Simulation summary

| formula | symmetry | system | theory | remark | result | experimental value |
|---|---|---|---|---|---|---|
| GaPO4 | I-4 | - | LDA | - | GH 17.62 GPa; E_Hill 43.18 GPa; elastic stiffness constant C11 52.77 GPa; elastic stiffness constant C12 -6.02 GPa; elastic stiffness constant C13 27.95 GPa | - |
| Cd1 S2 Zn1 | #115 | in the unit cell of CdZnSe2 | Stillinger-Weber (force field) | - | GH 36.22 GPa; E_Hill 88.31 GPa; elastic stiffness constant C11 106.8 GPa; elastic stiffness constant C12 20.14 GPa; elastic stiffness constant C13 32.40 GPa; elastic stiffness constant C33 88.44 GPa | - |
| tetragonal bismuthyl iodide | - | - | RPBE+D3 | - | GH 19.04 GPa; E_Hill 47.40 GPa; elastic stiffness constant C11 95.76 GPa; elastic stiffness constant C12 36.67 GPa; elastic stiffness constant C13 13.75 GPa | - |
| calcium boride | #221 | in the unit cell of YB6 | r²SCAN | - | GH 96.75 GPa; E_Hill 245.0 GPa; elastic stiffness constant C11 491.8 GPa; elastic stiffness constant C12 16.08 GPa; elastic stiffness constant C44 47.49 GPa | unstrained CaB6 (Pm-3m): Young's modulus = 451.11 GPa (293 K) |
| Co1 Mn1 Ni6 | #123 | - | MEAM (force field) | - | GH 81.88 GPa; E_Hill 214.2 GPa; elastic stiffness constant C11 255.8 GPa; elastic stiffness constant C12 150.1 GPa; elastic stiffness constant C13 151.2 GPa; elastic stiffness constant C33 255.2 GPa | - |
| Co1 Si1 V1 | #216 | - | PET-OMat-S (machine-learned potential) | - | GH 95.72 GPa; E_Hill 245.9 GPa; elastic stiffness constant C11 315.0 GPa; elastic stiffness constant C12 128.0 GPa; elastic stiffness constant C44 97.23 GPa | - |
| Au2 K1 O4 Rb1 | #38 | - | MACE-MPA-0+D3(BJ) (machine-learned potential) | doubtful: it relaxed to a cell whose proportions differ from the given one's by over 8% | GH 12.27 GPa; E_Hill 32.76 GPa; Voigt-Reuss-Hill Poisson ratio ν_VRH 0.335; vL (polycrystal) 2.882 km s⁻¹; transverse sound velocity vt of the polycrystalline aggregate 1.437 km s⁻¹; Debye temperature from elastic constants 175.8 K | - |
| La1 Na1 O6 Pb2 | #123 | - | MACE-MPA-0 (machine-learned potential) | - | GH 49.93 GPa; E_Hill 131.5 GPa; elastic stiffness constant C11 218.0 GPa; elastic stiffness constant C12 61.29 GPa; elastic stiffness constant C13 75.64 GPa; elastic stiffness constant C33 218.3 GPa | - |
| PtCuAl3 | P3m1 | - | PET-OMAD-S (machine-learned potential) | - | GH 62.36 GPa; E_Hill 159.4 GPa; elastic stiffness constant C11 195.2 GPa; elastic stiffness constant C12 85.08 GPa; elastic stiffness constant C13 63.01 GPa; elastic stiffness constant C33 271.1 GPa | - |
| Al2 Ga1 Lu1 O6 | #146 | - | MACE-MPA-0 (machine-learned potential) | - | GH 92.88 GPa; E_Hill 238.2 GPa; elastic stiffness constant C11 356.3 GPa; elastic stiffness constant C12 161.2 GPa; elastic stiffness constant C13 95.78 GPa; elastic stiffness constant C33 261.9 GPa | - |
| Ag1 In2 Ni1 | #12 | - | PET-OMat-S (machine-learned potential) | - | GH 27.08 GPa; E_Hill 72.62 GPa; Voigt-Reuss-Hill Poisson ratio ν_VRH 0.341; vL (polycrystal) 3.733 km s⁻¹; transverse sound velocity vt of the polycrystalline aggregate 1.833 km s⁻¹; Debye temperature from elastic constants 224.3 K | - |
| zinc-blende cadmium(II) selenide | - | - | LDA | - | GH 16.34 GPa; E_Hill 44.81 GPa; elastic stiffness constant C11 70.45 GPa; elastic stiffness constant C12 51.98 GPa; elastic stiffness constant C44 23.93 GPa | CdSe (F-43m): Young's modulus = 53 GPa (film, on GaSb (211)B substrate, nanoindentation); CdSe (P63mc): shear modulus = 15.3 GPa |
| Hg3 S3 Se2 Zn2 | #8 | - | PET-OMat-S (machine-learned potential) | - | GH 20.16 GPa; E_Hill 53.50 GPa; Voigt-Reuss-Hill Poisson ratio ν_VRH 0.327; vL (polycrystal) 3.487 km s⁻¹; transverse sound velocity vt of the polycrystalline aggregate 1.768 km s⁻¹; Debye temperature from elastic constants 200.7 K | - |
| cubic germanium(II) sulfide | #225 | - | LDA | - | GH 56.76 GPa; E_Hill 136.5 GPa; elastic stiffness constant C11 211.4 GPa; elastic stiffness constant C12 8.92 GPa; elastic stiffness constant C44 37.74 GPa; Voigt-Reuss-Hill Poisson ratio ν_VRH 0.202 | - |
| SnSi5 | P3m1 | - | SevenNet-l3i5 (machine-learned potential) | - | GH 37.04 GPa; E_Hill 94.27 GPa; elastic stiffness constant C11 122.0 GPa; elastic stiffness constant C12 44.60 GPa; elastic stiffness constant C13 40.17 GPa; elastic stiffness constant C33 127.7 GPa | - |
| magnesium chromite | #227 | - | PBEsol | not the ground state | GH 72.66 GPa; E_Hill 192.8 GPa; elastic stiffness constant C11 249.5 GPa; elastic stiffness constant C12 154.0 GPa; elastic stiffness constant C44 96.26 GPa; largest local spin magnetic moment μ_spin 2.404 μ_B | ordered moment = 2.2 μB (spinel, for Cr) |
| Al1 As1 In2 Sb2 | #119 | - | optB88-vdW | - | GH 22.81 GPa; E_Hill 58.33 GPa; elastic stiffness constant C11 77.97 GPa; elastic stiffness constant C12 20.39 GPa; elastic stiffness constant C13 33.10 GPa; elastic stiffness constant C33 65.45 GPa | - |
| Hg1 Te2 Zn1 | #160 | - | PBEsol | - | GH 17.72 GPa; E_Hill 46.99 GPa; elastic stiffness constant C11 71.10 GPa; elastic stiffness constant C12 32.18 GPa; elastic stiffness constant C13 29.69 GPa; elastic stiffness constant C33 80.84 GPa | - |
| InTe | C2/m | - | PBE+D3 | doubtful: it relaxed to a cell whose proportions differ from the given one's by over 8% | GH 14.79 GPa; E_Hill 36.85 GPa; Voigt-Reuss-Hill Poisson ratio ν_VRH 0.246 | - |
| trigonal tellurium | #152 | - | SevenNet-l3i5 (machine-learned potential) | - | GH 6.18 GPa; E_Hill 17.15 GPa; elastic stiffness constant C11 29.18 GPa; elastic stiffness constant C12 18.84 GPa; elastic stiffness constant C13 25.62 GPa; elastic stiffness constant C33 44.19 GPa | shear modulus = 16 GPa (trigonal), Young's modulus = 41 GPa, C11 = 32.57 GPa (trigonal, single crystal, 298 K), C12 = 8 GPa, C13 = 24.5 GPa (single crystal), C33 = 72.2 GPa (single crystal, 295 K, sound velocity) |
| Co4 Ge3 In1 | #146 | - | MACE-MPA-0 (machine-learned potential) | - | GH 60.68 GPa; E_Hill 158.9 GPa; elastic stiffness constant C11 235.6 GPa; elastic stiffness constant C12 102.7 GPa; elastic stiffness constant C13 90.75 GPa; elastic stiffness constant C33 214.8 GPa | - |
| CSi3 | P3m1 | - | PET-MAD-S 1.6 (machine-learned potential) | - | GH 72.48 GPa; E_Hill 179.5 GPa; elastic stiffness constant C11 175.0 GPa; elastic stiffness constant C12 49.58 GPa; elastic stiffness constant C13 74.53 GPa; elastic stiffness constant C33 339.8 GPa | - |
| wurtzite gallium(III) arsenide | - | - | PBE | - | GH 36.97 GPa; E_Hill 90.91 GPa; Voigt-Reuss-Hill Poisson ratio ν_VRH 0.229; Vickers hardness (empirical model) 5.583 GPa; vL (polycrystal) 4.608 km s⁻¹ | GaAs (F-43m): shear modulus = 48.7 GPa, Knoop hardness = 750 kgf/mm² (300 K), longitudinal speed of sound = 5.24 km/s; GaAs (sphalerite, F-43m): Poisson's ratio = 0.29; GaAs (zincblende, F-43m): Young's modulus = 120 GPa |
| Cd3Sb2 | Pn-3m | - | PET-OMat-S (machine-learned potential) | - | GH 2.45 GPa; E_Hill 7.21 GPa; elastic stiffness constant C11 41.96 GPa; elastic stiffness constant C12 38.67 GPa; elastic stiffness constant C44 3.20 GPa | - |
| zinc-blende SiGe | #216 | under 4 GPa | LDA | - | GH 61.47 GPa; E_Hill 153.6 GPa; elastic stiffness constant C11 161.8 GPa; elastic stiffness constant C12 72.25 GPa; elastic stiffness constant C44 76.01 GPa | - |
| P3 Rb2 | #69 | - | PBE | - | GH 8.16 GPa; E_Hill 20.68 GPa; Voigt-Reuss-Hill Poisson ratio ν_VRH 0.267; vL (polycrystal) 3.115 km s⁻¹; transverse sound velocity vt of the polycrystalline aggregate 1.757 km s⁻¹ | - |
| C1 Ge3 Si1 | #160 | - | GFN1-xTB (tight binding) | - | GH 26.18 GPa; E_Hill 71.23 GPa; elastic stiffness constant C11 108.4 GPa; elastic stiffness constant C12 82.75 GPa; elastic stiffness constant C13 52.67 GPa; elastic stiffness constant C33 178.8 GPa | - |
| Al4Ga3Sb5As2 | R3m | - | PET-OMat-S (machine-learned potential) | - | GH 29.23 GPa; E_Hill 73.33 GPa; elastic stiffness constant C11 92.44 GPa; elastic stiffness constant C12 29.97 GPa; elastic stiffness constant C13 24.86 GPa; elastic stiffness constant C33 103.3 GPa | - |
| alpha-cristobalite germanium oxide | #92 | - | PBEsol | - | GH 23.78 GPa; E_Hill 50.94 GPa; elastic stiffness constant C11 45.99 GPa; elastic stiffness constant C12 2.95 GPa; elastic stiffness constant C13 10.14 GPa | GeO2 (amorphous, glass): Young's modulus = 43.3 GPa; GeO2 (rutile structure, P42/mnm): shear modulus = 150.8 GPa (298 K, isotropic average) |
| Hg4 S3 Te3 Zn2 | #156 | - | Stillinger-Weber (force field) | - | GH 17.91 GPa; E_Hill 49.25 GPa; elastic stiffness constant C11 89.80 GPa; elastic stiffness constant C12 53.70 GPa; elastic stiffness constant C13 51.90 GPa; elastic stiffness constant C33 96.69 GPa | - |
| Mg5 S3 Se2 | #160 | - | PET-MAD-S 1.6 (machine-learned potential) | - | GH 19.12 GPa; E_Hill 51.21 GPa; elastic stiffness constant C11 81.14 GPa; elastic stiffness constant C12 43.29 GPa; elastic stiffness constant C13 34.66 GPa; elastic stiffness constant C33 90.65 GPa | - |
| Cd1 Mg3 O4 | #8 | - | SevenNet-0 (machine-learned potential) | - | GH 36.36 GPa; E_Hill 97.91 GPa; Voigt-Reuss-Hill Poisson ratio ν_VRH 0.346; vL (polycrystal) 6.324 km s⁻¹; transverse sound velocity vt of the polycrystalline aggregate 3.066 km s⁻¹; Debye temperature from elastic constants 432.1 K | - |